Calculated properties

1. Ba2SrPbTe2S2 (space group No. 10): HSE06+BSE 589 nm refractive index with excitonic contributions included 3.089
2. ordered Ga0.5Al0.5N (space group No. 166), pressure: 3 GPa: HSE06+BSE 589 nm refractive index with excitonic contributions included 2.428
3. spinel Mg2GeO4, +3% strain applied along the [001] axis: G0W0+BSE 589 nm refractive index with excitonic contributions included 1.766; vs measured: unstrained Mg2GeO4 (spinel, Fd-3m): refractive index 1.768 (at 589 nm)
4. HfSn2SiO8 (space group Cmm2): HSE06+BSE 589 nm refractive index with excitonic contributions included 2.007
5. MgO (space group Fm-3m), +1.5% shear strain between [001] and [110]: HSE06+BSE 589 nm refractive index with excitonic contributions included 1.853; vs measured: unstrained MgO (Fm-3m): refractive index 1.74 (at 589 nm)
6. zinc-blende BP (space group F-43m), +2% uniaxial strain along [110], other dimensions held: HSE06+BSE 589 nm refractive index with excitonic contributions included 3.223; vs measured: unstrained BP (F-43m): refractive index 3.26 (at 514.5 nm, 298 K, Brewster angle)
7. ordered Ge0.5Si0.5O2 (space group No. 65), (010) biaxial strain, ε = +0.8%: HSE06+BSE 589 nm refractive index with excitonic contributions included 1.944
8. zinc-blende AlN, (001) biaxial strain, ε = -1%: G0W0+BSE 589 nm refractive index with excitonic contributions included 2.256; vs measured: unstrained AlN (P63mc): refractive index 2.15 (at 413.3 nm)
9. ScInAlN3 (space group No. 156), pressure: 4 GPa: HSE06+BSE 589 nm refractive index with excitonic contributions included 2.775
10. YIn3O6 (space group No. 146): HSE06+BSE 589 nm refractive index with excitonic contributions included 2.161
11. calcium titanate-type MgAl2O4, +0.75% strain applied along the [100] axis: HSE06+BSE 589 nm refractive index with excitonic contributions included 1.805; vs measured: unstrained MgAl2O4 (cubic spinel, Fd-3m): refractive index 1.72 (ceramic)
12. GeSiN2O (space group No. 9): HSE06+BSE 589 nm refractive index with excitonic contributions included 1.952
13. ordered Rb0.25K0.5Na0.25Br (space group No. 10), (001) biaxial strain, ε = +1.5%: HSE06+BSE 589 nm refractive index with excitonic contributions included 1.825
14. γ-LiBO2: HSE06+BSE 589 nm refractive index with excitonic contributions included 1.765
15. ilmenite-type MgSnO3 (space group No. 148): HSE06+BSE 589 nm refractive index with excitonic contributions included 2.027
16. LaScIn2O6 (space group No. 148): HSE06+BSE 589 nm refractive index with excitonic contributions included 2.053
17. Bi2Te2O7 (space group No. 12): HSE06+BSE 589 nm refractive index with excitonic contributions included 2.336
18. cubic BaZrO3: HSE06+BSE 589 nm refractive index with excitonic contributions included 2.238
19. Ba3HfSn2O9 (space group No. 164): HSE06+BSE 589 nm refractive index with excitonic contributions included 2.095
20. InB3N4 (space group No. 215), (111) biaxial strain, ε = +1%: HSE06+BSE 589 nm refractive index with excitonic contributions included 2.399
21. MgAl2Se3S (space group No. 8): HSE06+BSE 589 nm refractive index with excitonic contributions included 2.439
22. ordered Mg0.25Zn0.75S (space group No. 38): HSE06+BSE 589 nm refractive index with excitonic contributions included 2.409
23. GaAl2BN4 (space group No. 82), pressure: 6 GPa: HSE06+BSE 589 nm refractive index with excitonic contributions included 2.256
24. Al2B3N5 (space group No. 44), (001) biaxial strain, ε = +1%: HSE06+BSE 589 nm refractive index with excitonic contributions included 2.193
25. BeZn3O4 (space group P-4m2): HSE06+BSE 589 nm refractive index with excitonic contributions included 2.094
26. InGaZnO4 (space group R3m): G0W0+BSE 589 nm refractive index with excitonic contributions included 2.037
27. γ-Si3N4: HSE06+BSE 589 nm refractive index with excitonic contributions included 2.332; vs measured: Si3N4 (amorphous): refractive index 1.99 (293 K)
28. monoclinic In2Ge2O7: G0W0+BSE 589 nm refractive index with excitonic contributions included 1.879
29. BeZn2Se3 (space group No. 44): HSE06+BSE 589 nm refractive index with excitonic contributions included 2.797; vs measured: BeZn2Se3 (alloy, F-43m): refractive index 2.4187 (ellipsometry in the visible)
30. Sr2Sc2O5 (space group No. 12), pressure: 10 GPa: G0W0+BSE 589 nm refractive index with excitonic contributions included 2.071
31. 4H-SiC, pressure: 15 GPa: G0W0+BSE 589 nm refractive index with excitonic contributions included 2.571; vs measured: SiC (4H, P63mc) at ambient pressure: refractive index 2.7
32. SnZrCl6 (space group No. 148): G0W0+BSE 589 nm refractive index with excitonic contributions included 2.257